Calculated properties

* rhombohedral Cr2F3Cl3 (R3), freestanding sheet, 2L: LDA+U (remark: doubtful) ionization potential 6.46 eV
* BAs, freestanding sheet: PBE+D3 ionization potential 4.87 eV
* Ag2O, (111) slab, thickness ≈ 11 Å, S substituted for the outermost O: DFT-PBE ionization potential 5.14 eV
* alpha-cristobalite SiO2 (P41212), (100) surface, 12.7 Å film: DFT-HSE06 ionization potential 8.35 eV [measured: SiO2 (amorphous): ionisation energy 9.4 eV]
* W2MoS6, neutral Mo-on-S antisite (next to 2 Mo and 1 W) in a sheet, 27-atom cell: DFT-r2SCAN (remark: doubtful) ionization potential 5.63 eV
* double perovskite MgLa2TiO6, (010) surface plane, d_slab = 11.1 Å: BLYP ionization potential 5.60 eV
* LaOBiS2, freestanding sheet: DFT-PBE ionization potential 5.27 eV
* AlBN2, (11-20) slab, approximately 8 Å thick, {110} in cubic notation: DFT-PBEsol ionization potential 5.06 eV
* rhombohedral Al2PAs (R3m), (11-20) surface plane, d_slab = 5.9 Å: DFT-r2SCAN ionization potential 5.67 eV
* rock-salt KF, (001) surface plane, d_slab = 5.4 Å: PBE+D3 ionization potential 5.80 eV [measured: KF (Fm-3m): ionisation energy 10.44 eV (photoelectric threshold)]
* CdTe, (110) surface plane, d_slab = 11.4 Å: DFT-r2SCAN ionization potential 5.47 eV [measured: ionisation energy 5.78 eV ((110) face)]
* 2H-WTe2 (P63/mmc), sheet, 2 layers: PBE0@PBE ionization potential 5.16 eV
* AlGa2B3N6 (Cm), (010) surface, 4.3 Å film: DFT (LDA) ionization potential 5.21 eV
* Bi4S3Te3 (C2/m), sheet, 1 layer: PBE+D3(BJ) ionization potential 5.44 eV
* monoclinic Pb3SO6 (P21/m), freestanding sheet, 2L: rev-vdW-DF2 ionization potential 6.70 eV
* tetragonal CuInTe2 (I-42d), (110) surface plane, d_slab = 8.7 Å: DFT-PBEsol ionization potential 4.73 eV
* monoclinic Pb3Se2Te (C2/m), (010) surface plane, d_slab = 13.4 Å: DFT-r2SCAN ionization potential 4.91 eV
* In2AlAs3 (Cc), (010) surface, 19.2 Å film: DFT-PBEsol ionization potential 4.93 eV
* tetragonal ThSiO4 (I41/amd), (110) surface plane, d_slab = 12.6 Å: r²SCAN+SOC ionization potential 7.26 eV
* galena (PbS), (110) surface plane, d_slab = 8.5 Å: DFT-HSE06 ionization potential 5.16 eV [measured: PbS (Fm-3m): ionisation energy 5 eV (photoemission threshold)]
* rhombohedral BiSbSTe2 (R3m), freestanding sheet, 3L: DFT (LDA) (remark: doubtful) ionization potential 4.11 eV
* monoclinic Zn5S3Te2 (C2), (100) surface plane, d_slab = 13.4 Å: DFT-r2SCAN ionization potential 5.67 eV
* Al2NP (P3m1), (11-20) surface, 7.0 Å film: DFT-PBE ionization potential 5.32 eV
* trigonal In3P2As (P3m1), (11-20) surface plane, d_slab = 8.5 Å: DFT-PBE ionization potential 5.12 eV
* rhombohedral NaYO2 (R-3m), (11-20) surface plane, d_slab = 5.1 Å: DFT (LDA) ionization potential 4.18 eV
* trigonal PbGeSi4 (P3m1), (11-20) surface plane, d_slab = 8.1 Å: DFT-PBE ionization potential 4.78 eV
* rhombohedral BiSb (R3m), (11-20) surface plane, d_slab = 11.1 Å: PBEsol+D3 ionization potential 4.47 eV
* monoclinic In3GaTe2Se2 (C2), (100) surface plane, d_slab = 8.1 Å: DFT (LDA) (remark: doubtful: the cells may differ in a second way, such as a distortion that only some of them made, so their differences needn't come from the stated change) ionization potential 5.15 eV
* CdHgSeTe (P3m1), (11-20) surface, 4.5 Å film: HSEsol ionization potential 6.05 eV
* trigonal PbSi2 (P3m1), (11-20) surface plane, d_slab = 4.2 Å: DFT-PBE ionization potential 4.89 eV
* monoclinic NbMoReS6 (Cm), freestanding sheet, 1L nanosheet: DFT-PBE ionization potential 5.67 eV
* rhombohedral GaS (R3m), freestanding sheet, 2L: PBE0@PBE ionization potential 6.81 eV [measured: GaS (P63/mmc): ionisation energy 6.5 eV (ultraviolet photoemission in ultrahigh vacuum)]